DFT results

1. C3Hf4N [Pm-3m]: r²SCAN polycrystalline shear wave velocity 3.987 km s⁻¹, θD from elastic constants 567.4 K
2. PbBi2ZrO6 [R3], neutral Bi vacancy (site 2 of 2), 30-atom cell: LDA (remark: doubtful) total magnetization of the cell 0.239 μ_B, maximum local spin moment 0.049 μ_B
3. (11-20)-oriented CdTe2Zn surface [P3m1], 9.0 Å film: PBE IP 5.41 eV
4. (0001)-oriented hexagonal close-packed elemental magnesium surface, 5.2 Å film: PBE+D3(BJ) work function 3.76 eV; vs measured: work function 3.84 eV (hcp, (0001) face)
5. beta-tritin tetranitride, point defect V_Sn×, 28-atom cell: PBE calculated HOMO-LUMO gap 0.000 eV
6. (0001)-oriented hcp elemental lead surface, 8.8 Å film: LDA density of states within about 0.2 eV of the Fermi energy 0.906 states/eV per atom
7. O8TiZr3 [I-42m], point defect V_O× (3-fold site), 24-atom cell, from the pure elements: SevenNet-l3i5 (machine-learned potential) defect formation enthalpy ΔHf 5.82 eV
8. naquite (iron monosilicide), (001) slab, 11.2 Å film: PBE (remark: doubtful) work function 4.56 eV
9. PtSeTe [P3m1], neutral Pt-on-Te antisite, 27-atom cell, from the pure elements: PBE (remark: doubtful: it includes the strain energy of another functional's geometry) defect formation enthalpy ΔHf 0.89 eV
10. (110)-oriented Be3O4Zn surface [Amm2], 6.4 Å film: PBEsol mean nearest-neighbor separation 1.605 Å, slab thickness d between the centres of the outermost atoms 5.670 Å, shortest interatomic contact 1.512 Å
11. (001)-oriented α-cristobalite silicon(IV) oxide surface, 7.0 Å film: PBEsol electron affinity (EA) 4.51 eV; vs measured: SiO2 (amorphous): electron affinity 0.9 eV (298 K)
12. In3N4Sc [Pm], point defect C_N (site 3 of 4), 25% C: r²SCAN cell length a 5.806 Å, b lattice parameter 3.479 Å, cell length c 6.217 Å, relative change in volume per atom 2.306 %
13. AlGa2In2P5 [Cm], point defect Ti_In (site 1 of 2), 1 in 6: PBEsol substitution energy E_sub -0.18 eV
14. gallium monoarsenide (GaAs), (110) slab, 8.0 Å film: WC IP 4.90 eV; vs measured: ionisation energy 5.5 eV (zinc blende, single crystal, (110) face, cleaved in UHV)
15. (11-20)-oriented GeSi surface [R-3m], 7.9 Å film, hydrogen-capped: PBE IP 4.64 eV
16. C49-titanium disilicide: PBEsol volume 13.9 Å3/atom; vs measured: TiSi2 (Fddd): volume 14.14 Å³/atom (diffraction)
17. (11-20)-oriented LuMg surface [P-6m2], 8.2 Å film: PBEsol surface formation energy 0.99 J m⁻²
18. (110)-oriented B2 AlPt surface, 19.7 Å film: WC density of states within about 0.2 eV of the Fermi energy 0.348 states/eV per atom
19. MgZnO2 [Pmc21], (010) surface, 22.4 Å film: r²SCAN calculated lowest direct bandgap 2.138 eV; vs measured: MgZnO2 (alloy, P63mc): band gap 4.5 eV (film)
20. B2Co3Ni [Cmmm]: PBEsol E_f -0.31 eV/atom
21. (100)-oriented B31 nickel monosilicide surface, 10.2 Å film: PBEsol density of states within about 0.2 eV of the Fermi energy 0.413 states/eV per atom
22. rock-salt ScN [Fm-3m]: HSE06+D3(BJ) calculated bandgap 0.93 eV; vs measured: band gap 0.9 eV
23. PtSSe5Sn2, nanosheet: PBE (remark: doubtful) IP 5.63 eV
24. Td-tungsten(IV) telluride: PBE+D3(BJ) volume 24.7 Å3/atom